DFT results

| Crystal | Space group | Case | Theory | Remark | Computed E_gap [eV] | measured |
|---|---|---|---|---|---|---|
| BeCu2SiSe2S2 | Amm2, no. 38 | 1 + 1 superlattice | r²SCAN | doubtful: the gap is so narrow that the bands may be crossed or inverted | 0.07 | - |
| CeCoGeH | P4/nmm | - | SOGGA11 | - | 0.00 | - |
| ordered PbSe0.5S0.5 | P4/mmm, no. 123 | 1 + 1 superlattice | r²SCAN+rVV10 | - | 0.45 | PbSe0.5S0.5 (alloy, Fm-3m): band gap = 0.33 eV (300 K) |
| ordered Sr0.5Ca0.5NbO3 | P4/mmm, no. 123 | 1 + 1 superlattice | TPSS | - | 0.00 | - |
| L12 SnNi3 | Pm-3m, no. 221 | - | GGA-PBEsol | - | 0.00 | SnNi3 (P63/mmc): band gap = 0 eV (metallic, no gap) |
| D03 Fe3Ga | Fm-3m | - | HSE | - | 0.00 | - |
| MgZn3Hg2S2Se4 | Cm, no. 8 | - | revTPSS | - | 0.71 | - |
| Li4CaPbP2H2 | C2/m, no. 12 | 2 + 2 superlattice | GGA-PBEsol | - | 0.00 | - |
| Sb2S2Te | - | two-dimensional structure, two layers, turned 180°, S over S | HSE06+D3 | - | 1.42 | - |
| TiNb2Cd | P42/mmc | - | GGA-PBEsol | - | 0.00 | - |
| InGa2AsPSb | Pmm2, no. 25 | 1 + 1 superlattice | r²SCAN | doubtful: the gap is so narrow that the bands may be crossed or inverted | 0.13 | - |
| beryllium gallium telluride BeGa2Te4 | I-4, no. 82 | - | r²SCAN | - | 1.23 | - |
| AlB2-type CaSi2 | P6/mmm, no. 191 | - | optPBE-vdW | - | 0.00 | CaSi2 (6-layer polytype, R-3m): band gap = 0 eV (metallic, no gap) |
| HfZrCSe | P-6m2, no. 187 | - | GGA-PBEsol | - | 0.00 | - |
| Ta4ReWMnCr | Pmm2, no. 25 | 1 + 1 superlattice | HSE | - | 0.00 | - |
| intermetallic TaNiPt | C2/m, no. 12 | 2 + 2 superlattice | PBEsol+DMFT | - | 0.00 | - |